When ZnTe (F-43m) is calculated with PET-OMAD-S+D3(BJ) (machine-learned potential), the mean atomic volume is 27.0 A^3/atom. Measurements on it find a volume of 28.22 Å³/atom (diffraction). We ran DFT-PBEsol on NiCu2Hg (P4/mmm) and found that its mean atomic volume is 13.2 A^3/atom. When GaBAs2 (P-4m2) (-1.2% biaxial strain in the (001) plane) is calculated with MS2, the mean atomic volume is 17.7 A^3/atom. We ran DFT (LDA) on half-Heusler ScNiSb (F-43m) (+2.4% uniaxial strain along [001]) and found that its mean atomic volume is 18.0 A^3/atom. We ran DFT-PBEsol on Heusler TaRu2Ga (Fm-3m) and found that its mean atomic volume is 14.4 A^3/atom. When BaPd2P2 (I4/mmm) is calculated with optB88-vdW, the mean atomic volume is 19.6 A^3/atom. When LuAu2 (I4/mmm) is calculated with DFT-PBEsol, the mean atomic volume is 19.3 A^3/atom. When hexagonal lithium iodate is calculated with PBEsol+D3, the mean atomic volume is 12.3 A^3/atom. Experimentally, LiIO3 (P63) has a volume of 13.44 Å³/atom (diffraction). We ran MACE-MPA-0 (machine-learned potential) on HfZrBSi (P4/mmm) and found that its mean atomic volume is 16.9 A^3/atom. When D022-TiGa3 (I4/mmm) (+0.5% biaxial strain in the (001) plane) is calculated with DFT-PBEsol, the mean atomic volume is 15.3 A^3/atom. In experiments on unstrained TiGa3 (I4/mmm), the volume is 15.67 Å³/atom (diffraction). When L10 titanium aluminide (at 10 GPa) is calculated with MACE-MPA-0 (machine-learned potential), the mean atomic volume is 15.1 A^3/atom. We ran DFT-PBEsol on CaZn2Sb2 (P-3m1) and found that its mean atomic volume is 24.7 A^3/atom. Experiment gives it a volume of 25.50 Å³/atom (diffraction). When lithium oxide (Li2O) (Fm-3m) is calculated with DFT-PBEsol, the mean atomic volume is 8.0 A^3/atom. Measurements on it find a volume of 8.26 Å³/atom (diffraction). We ran GFN1-xTB (tight binding) on rock-salt titanium carbide (-1.2% biaxial strain in the (001) plane) and found that its mean atomic volume is 9.7 A^3/atom. In experiments on unstrained TiC (Fm-3m), the volume is 10.13 Å³/atom (diffraction). We ran DFT-r2SCAN on BaLi (Pm-3m) and found that its mean atomic volume is 44.3 A^3/atom. When wurtzite SiGe (P63mc) (+3.6% biaxial strain in the (0001) plane) is calculated with DFT (LDA), the mean atomic volume is 21.9 A^3/atom.